DFT results

YLuAl2O6 (space group P-3m1, trigonal)
functional: AM05
calculated band gap: 3.55 eV

Fe7Co (space group P2/m, monoclinic), uniaxial [010] strain of -3%, laterally clamped
functional: GGA-PBEsol
calculated band gap: 0.00 eV

zinc blende InP (space group F-43m, cubic), uniaxial strain ε = -2.25% along [110]
functional: GW (G₀W₀@LDA)
calculated band gap: 1.16 eV
measured: unstrained InP (cubic (-43m), F-43m): band gap 1.35 eV

w-BN (space group P63mc)
functional: LDA (VWN)
calculated band gap: 4.99 eV
measured: BN (phase not stated): band gap 6.0 eV

TiSiC2 (space group P3m1, trigonal)
functional: WC
calculated band gap: 0.96 eV

Na2Si2Se5 (space group Cmcm, orthorhombic), ε_biax = -2.25% in the (100) plane, all other strains zero
functional: SCAN
calculated band gap: 2.71 eV

W3S4Se2, 2D sheet, biaxial strain ε∥ = -1.2%
functional: GFN1-xTB (tight binding)
calculated band gap: 2.31 eV

Cs2AgBiCl6 double perovskite, biaxially strained by -1.2% in the (111) plane
functional: HSE06@PBE
calculated band gap: 2.84 eV
measured: unstrained Cs2AgBiCl6 (elpasolite (double perovskite), Fm-3m): band gap 2.77 eV (powder, indirect)

ordered Mg0.25Zn0.75O (space group P3m1, trigonal), uniaxial strain ε = -2% along [0001]
functional: GGA-PBE
calculated band gap: 1.18 eV
measured: Mg0.25Zn0.75O (alloy, wurtzite, P63mc): band gap 3.8 eV (film, 300 K, optical absorption)

TaMo (space group R-3m, rhombohedral), biaxially strained by +1.5% in the (0001) plane
functional: LAK
calculated band gap: 0.00 eV

YAgOTe (space group P3m1)
functional: HSEsol
calculated band gap: 0.00 eV

Mg3O2S (space group P-3m1, trigonal)
functional: HSEsol
calculated band gap: 1.47 eV

Pb3HfTi2O9 (space group Pmm2, orthorhombic)
functional: HSE06
calculated band gap: 3.35 eV

ordered Hf0.4Zr0.6C (space group R-3m, rhombohedral)
functional: RPBE
calculated band gap: 0.00 eV

beta-Si3N4, uniaxial strain ε = +2.25% along [0001]
functional: LDA (VWN)
calculated band gap: 3.60 eV
measured: unstrained Si3N4 (amorphous): band gap 5.0 eV (stoichiometric)

Li2HCl (space group R-3m), +1% uniaxial strain along [1-100]
functional: PBE0@PBE
calculated band gap: 5.68 eV